{"compound": "In3P2As", "space_group": "P3m1", "method": "DFT (PBEsol)", "remark": "doubtful: it includes the strain energy of another functional's geometry", "enthalpy of formation [eV/atom]": -0.18}
{"compound": "PbCdTe2", "space_group": "P3m1", "method": "PET-OMAD-S (machine-learned potential)", "enthalpy of formation [eV/atom]": -0.22}
{"compound": "LaBi2AlO6", "space_group": "R3", "method": "DFT (PBEsol)", "enthalpy of formation [eV/atom]": -2.19}
{"compound": "LuTaO4", "space_group": "Pc", "method": "SCAN", "remark": "doubtful: it includes the strain energy of another functional's geometry", "enthalpy of formation [eV/atom]": -3.52}
{"compound": "Zr2TiO6", "space_group": "I4/mmm", "method": "DFT-LDA", "remark": "doubtful: it includes the strain energy of another functional's geometry", "enthalpy of formation [eV/atom]": -3.58}
{"compound": "Zn2SeTe", "space_group": "Pm", "system": "Pm order with 44% unlike pairs", "method": "LAK", "remark": "doubtful: it includes the strain energy of another functional's geometry", "enthalpy of formation [eV/atom]": -0.70}
{"compound": "MgAg6Cl8", "space_group": "Fm-3m", "method": "PBEsol+D3", "remark": "doubtful: it includes the strain energy of another functional's geometry", "enthalpy of formation [eV/atom]": -0.87}
{"compound": "HfTi2N3", "space_group": "C2/m", "system": "C2/m order", "method": "PET-OMat-S (machine-learned potential)", "enthalpy of formation [eV/atom]": -1.78}
{"compound": "KBiTi2O6", "space_group": "C2/m", "method": "MACE-MPA-0 (machine-learned potential)", "enthalpy of formation [eV/atom]": -2.56}
{"compound": "ABW-type CsAlSiO4", "method": "RPBE", "remark": "doubtful: it includes the strain energy of another functional's geometry", "enthalpy of formation [eV/atom]": -2.65}
{"compound": "magnesium metatitanate", "space_group": "R-3c", "method": "DFT (PBEsol)", "enthalpy of formation [eV/atom]": -2.94, "measured": "MgTiO3 (R-3): formation enthalpy = -1570 kJ/mol (298 K, Kubaschewski's thermochemical tables)"}
{"compound": "SnSi5", "space_group": "P3m1", "method": "PBE+rVV10L", "enthalpy of formation [eV/atom]": 0.11}
{"compound": "RuCu4", "space_group": "R-3m", "method": "r2SCAN meta-GGA", "enthalpy of formation [eV/atom]": 0.13}
{"compound": "TaHf2NbGe4", "space_group": "Pmmm", "method": "PET-OMat-S (machine-learned potential)", "enthalpy of formation [eV/atom]": -0.28}
{"compound": "LaMgSi", "space_group": "I41md", "method": "MACE-MPA-0 (machine-learned potential)", "enthalpy of formation [eV/atom]": -0.45}
{"compound": "Cs2PtH3F3", "space_group": "Fmm2", "method": "DFT (PBEsol)", "enthalpy of formation [eV/atom]": -1.34}
{"compound": "SbGaAsN", "space_group": "I212121", "method": "PET-OMat-S (machine-learned potential)", "enthalpy of formation [eV/atom]": 0.14}
{"compound": "BAlAsSb", "space_group": "R3m", "method": "DFT (PBEsol)", "enthalpy of formation [eV/atom]": 0.05}
{"compound": "VFe2Al", "space_group": "Fm-3m", "method": "TPSS", "enthalpy of formation [eV/atom]": -0.46}
{"compound": "TaW2MoSe8", "space_group": "P-6m2", "method": "SCAN", "remark": "doubtful: it includes the strain energy of another functional's geometry", "enthalpy of formation [eV/atom]": -0.62}
{"compound": "cubic perovskite lead metastannate", "space_group": "Pm-3m", "system": "starting from the Pm-3m structure", "method": "DFT (PBEsol)", "enthalpy of formation [eV/atom]": -1.46}
{"compound": "HfTa2Nb2C5", "space_group": "P-1", "system": "ordered P-1 structure", "method": "r²SCAN+SOC", "remark": "doubtful: it includes the strain energy of another functional's geometry", "enthalpy of formation [eV/atom]": -0.81}
{"compound": "InW3", "space_group": "Fm-3m", "method": "DFT-LDA", "remark": "doubtful: it includes the strain energy of another functional's geometry", "enthalpy of formation [eV/atom]": 0.58}
{"compound": "TiAsCl", "space_group": "P3m1", "method": "optB88-vdW", "enthalpy of formation [eV/atom]": -1.08}
{"compound": "Zr2NbRu3Si3", "space_group": "Amm2", "method": "PET-OMat-S (machine-learned potential)", "enthalpy of formation [eV/atom]": -0.84}
{"compound": "cubic perovskite cesium zinc trifluoride", "method": "r2SCAN meta-GGA", "enthalpy of formation [eV/atom]": -2.75}
{"compound": "ordered Sc0.75In0.25N", "space_group": "Pm-3m", "method": "DFT (PBE)", "enthalpy of formation [eV/atom]": -1.37}
{"compound": "Nb2VCN2", "space_group": "P-3m1", "method": "SevenNet-0 (machine-learned potential)", "enthalpy of formation [eV/atom]": -0.80}
{"compound": "LuYIn2", "space_group": "Fm-3m", "method": "DFT (PBE)", "enthalpy of formation [eV/atom]": -0.44}
{"compound": "HfVW", "space_group": "Imma", "method": "PET-OMat-S (machine-learned potential)", "enthalpy of formation [eV/atom]": -0.12}
{"compound": "Ag2CdPb", "space_group": "F-43m", "method": "PBE+D3(BJ)", "enthalpy of formation [eV/atom]": 0.13}
{"compound": "ScGaBN3", "space_group": "P-3m1", "method": "PET-OMat-S (machine-learned potential)", "enthalpy of formation [eV/atom]": -0.27}